Calculations on ordered Hg0.2Zn0.8Se0.8Te0.2 in Imm2 (+1.2% biaxial strain in the (001) plane) with Stillinger-Weber (force field) yield an E_strained − E_unstrained of 2.259 meV per atom and a half-trace of the in-plane stress tensor (compression negative) of 1.180 GPa.
Calculations on a 2D sheet of TaSnSe2S2 with DFT-PBEsol yield an electronic DOS in a window of about ±0.2 eV centered on the Fermi energy of 0.369 states/eV per atom.
With AM05+U, we obtain for CoNi2TeO6 in R3 a maximum spin magnetic moment on a single atom of 2.743 μ_B.
Calculations on ordered Si0.5Sn0.5 in I-4m2 with LAK yield a formation enthalpy of 0.70 eV/atom.
Calculations on ordered In0.5Al0.5P0.5As0.5 in Pmm2 (+1.5% biaxial strain in the (001) plane) with PET-OMat-S (machine-learned potential) yield an E_strained − E_unstrained of 3.156 meV per atom and a half-trace of the in-plane stress tensor (compression negative) of 1.354 GPa.
With B3PW91, we obtain for tetragonal zirconium dioxide a calculated smallest valence-to-conduction band gap at the same k-point of 5.965 eV. In experiments on ZrO2 (tetragonal, P42/nmc), the smallest direct gap is 5.87 eV (film, nanostructure, 5 nm layers in Al2O3 nanolaminate, Al2O3 absorption subtracted, optical transmission and reflection).
Calculations on Pb2NbZrO6 in Fm-3m (+1% uniaxial strain along [110]) with DFT-PBE yield an electronic DOS in a window of about ±0.2 eV centered on the Fermi energy of 0.400 states/eV per atom, an E_strained − E_unstrained of 0.438 meV per atom and a uniaxial normal stress (compression negative) of 0.827 GPa.
With DFT-PBEsol, we obtain for HfGe2SiO8 in Pm (+1.6% biaxial strain in the (001) plane) a length of lattice vector a of 4.536 Å, a lattice parameter b of 2.966 Å, a lattice parameter c of 8.846 Å, a mass per unit volume of 6.696 g/cc, a ⟨d_NN⟩ of 1.880 Å and a smallest first-neighbour distance of hafnium of 2.019 Å.
With DFT-PBEsol, we obtain for AsTaO4 in Cmmm (at 1.5 GPa) a length of lattice vector a of 6.713 Å, a lattice parameter b of 6.866 Å, a lattice parameter c of 3.102 Å, a mass per unit volume of 7.430 g/cc, a ⟨d_NN⟩ of 2.000 Å and a smallest first-neighbour distance of tantalum of 1.959 Å.
With DFT-PBE, we obtain for ordered Si0.5Ge0.5 in R-3m a bulk modulus B of 74 GPa.
With DFT-PBE, we obtain for Sc6YN7 in Immm a mass per unit volume of 4.511 g/cc, a ⟨d_NN⟩ of 2.256 Å, a length of lattice vector a of 3.232 Å, a lattice parameter b of 4.589 Å, a lattice parameter c of 22.67 Å and a ⟨d_NN⟩ (Y site, 6-fold coordination) of 2.348 Å.
Calculations on CoZnO2 in Cm with DFT-PBEsol yield a mean atomic volume of 11.5 Å³/atom.
With DFT-PBEsol, we obtain for cubic titanium dioxide in Fm-3m an effective mass of electrons of 0.68 m_0. When TiO2 (anatase, I41/amd) is measured, the electron mass is 1 m_e (single crystal).
With r2SCAN0, we obtain for gallium arsenide (-1% biaxial strain in the (001) plane) a calculated VBM–CBM gap of 1.87 eV. Experimentally, unstrained GaAs (zincblende, F-43m) has a band gap of 1.42 eV (300 K, spectroscopic ellipsometry).
Calculations on ordered SnZr0.5Ti0.5O3 in Amm2 with DFT-PBE yield a length of lattice vector a of 3.934 Å, a lattice parameter b of 7.882 Å, a lattice parameter c of 9.389 Å, a mass per unit volume of 5.389 g/cc, a ⟨d_NN⟩ of 2.000 Å and a shortest Sn–X distance (X any atom) of 2.321 Å.
Calculations on orthorhombic zinc germanium nitride with DFT-PBEsol yield a maximum first-shell N–neighbour separation r_max of 2.036 Å.
Calculations on lanthanum silver oxysulfide in P3m1 (at 0.5 GPa) with DFT-PBEsol yield a mean atomic volume of 21.3 Å³/atom. In experiments on LaAgOS (P4/nmm) at ambient pressure, the volume is 18.53 Å³/atom (diffraction).
Calculations on Pt2Pd in P-3m1 with SevenNet-l3i5 (machine-learned potential) (remark: without LO-TO splitting) yield a highest optical phonon frequency at Γ of 177 cm⁻¹.
With DFT-r2SCAN, we obtain for K2CoSi2O6 in C2221 a maximum spin magnetic moment on a single atom of 2.650 μ_B.
With GW (G0W0@LDA), we obtain for cubic perovskite RbMgF3 in Pm-3m a calculated VBM–CBM gap of 11.09 eV.
With PBE+U, we obtain for NaTm4CrO8 in Cmmm a mean atomic volume of 12.3 Å³/atom.
Calculations on NaYSi2O6 in P4/mmm (at 4 GPa) with DFT-PBEsol yield a bulk modulus B of 255 GPa.
With DFT-HSE06, we obtain for InAl2P3 in P3m1 (-1.2% biaxial strain in the (0001) plane) a calculated smallest valence-to-conduction band gap at the same k-point of 2.812 eV.
With SevenNet-0 (machine-learned potential), we obtain for Ba2TiSnO6 in P4/mmm a mean atomic volume of 13.9 Å³/atom.